Formula; Symmetry; Case; lab value; Functional; Remark; Result
rhombohedral lanthanum sulfoiodide; R3̄m; -; -; optB86b-vdW; -; cell volume per atom 35 A^3/atom
trigonal CdZnSe₂; P3m1; (3,3) superlattice; CdZnSe2 (alloy, F-43m): band gap = 2.1 eV (experimental value quoted from Adachi's 2009 compilation); DD-RSH-CAM; -; theoretical energy gap 2.2 eV
monoclinic SnCaKRbO₄; P2/m; +3% biaxial strain parallel to (001); -; PBEsol; -; static dielectric constant ε0 14
rhombohedral InCa₂IO₆; R3; -; -; SevenNet-0 (machine-learned potential); -; "G_VRH 24.12 GPa; VRH-averaged elastic modulus E 64.00 GPa; C11 111.3 GPa; C12 59.95 GPa; C13 41.55 GPa; C33 69.66 GPa"
tetragonal Ir₂BaAs₂; I4/mmm; -; -; r2SCAN; -; E_f -0.8 eV/atom
orthorhombic CuV₂S₄; Imm2; -; -; r2SCAN+D3(BJ)-ATM; -; DOS near EF (about ±0.2 eV) 0.665 states/eV per atom
orthorhombic Mg₃SSe₂; Immm; -; -; PBEsol; -; cell volume per atom 19 A^3/atom
face-centered cubic metallic silver; -; -1% strain applied along the [110] axis; unstrained Ag (Fm-3m): band gap = 0 eV (a metal, no gap); TPSS; -; theoretical energy gap 0.0 eV
orthorhombic GaIr₂YCa; Imm2; -; -; OFR2; -; theoretical energy gap 0.0 eV
CuZn2Ga; P4/mmm; -; -; PBEsol; -; theoretical energy gap 0.0 eV
orthorhombic CdPb₃Te₄; Pmmm; -2% biaxial strain parallel to (001); -; PET-OMAD-S (machine-learned potential); -; cell volume per atom 31 A^3/atom
hexagonal hafnium(IV) telluride; P6₃mc; +2% biaxial strain parallel to (0001); -; r2SCAN+rVV10; -; perpendicular strain ε⊥ along the (0001) normal -1.108 %
orthorhombic GaIn₃Te₄; Cmcm; -; -; HISS; -; theoretical energy gap 0.6 eV
hexagonal scandium monoselenide; P6̄m2; -; ScSe (Fm-3m): volume = 20.09 Å³/atom (diffraction); rSCAN; -; cell volume per atom 21 A^3/atom
Ba2IrCu; R3m; -0.75% biaxial strain in the (0001) plane; -; PET-OMAD-S (machine-learned potential); -; cell volume per atom 34 A^3/atom
monoclinic Cu2GeS3; Cc; -; band gap = 1.59 eV (exciton photoluminescence); optB88-vdW; doubtful: the gap is so narrow that the bands may be crossed or inverted; theoretical energy gap 0.1 eV